Simulation summary

We ran hybrid DFT (HSE06) on Cu2ZnSiSSe3 (space group Cm, monoclinic) and found that its lowest zone-centre optic mode frequency (negative when imaginary) is 68.56 cm^-1. When RuRh2Ga3 (space group P4/mmm, tetragonal) is calculated with PET-OMat-S (machine-learned potential), the atomic volume is 13.9 Å³/atom. When HfPdAuGa (space group F-43m, cubic) is calculated with MACE-MPA-0 (machine-learned potential), the elastic modulus C11 is 140.3 GPa, the elastic modulus C12 is 141.4 GPa and the elastic modulus C44 is 33.74 GPa. We ran HISS+SOC on Ba2LuPO6 (space group Fm-3m) (remark: without LO-TO splitting) and found that its highest-frequency Γ mode without LO–TO splitting is 812 cm^-1. When Au6InSn (space group Fm-3m, cubic) is calculated with DFT (PBEsol), the formation energy per atom is -0.07 eV per atom. We ran revM06 on ScInN2 (space group P2/m) and found that its calculated minimum direct energy gap is 4.576 eV. We ran WC on Pb2MgSSe2 (space group Imm2, orthorhombic) and found that its atomic volume is 25.4 Å³/atom. When LiYOSe (space group R3m) is calculated with DFT (r2SCAN), the ρ is 4.525 g/cm^3, the average distance from each atom to its closest neighbor is 2.348 angstrom, the unit-cell parameter a is 3.744 angstrom, the c-axis lattice parameter is 17.31 angstrom and the O-site bond length averaged over the 6 nearest neighbours is 2.620 angstrom. In the lab, CaSi2 (P-3m1) at ambient pressure shows a volume of 22.25 Å³/atom (diffraction). We ran DFT (PBEsol) on AlB2-type calcium disilicide (at 5 GPa) and found that its atomic volume is 18.4 Å³/atom. We ran DFT (PBEsol) on AgBTe2 (space group I-42d) and found that its θD from elastic constants is 227.2 K. We ran r2SCAN+SOC on Rh2CuSn (space group P4/mmm, tetragonal) and found that its formation energy per atom is -0.27 eV per atom. We ran r2SCAN+rVV10 on Sc3AgAl2 (space group P4/mmm, tetragonal) (remark: doubtful) and found that its DOS within ~0.2 eV of EF is 0.588 states/eV per atom.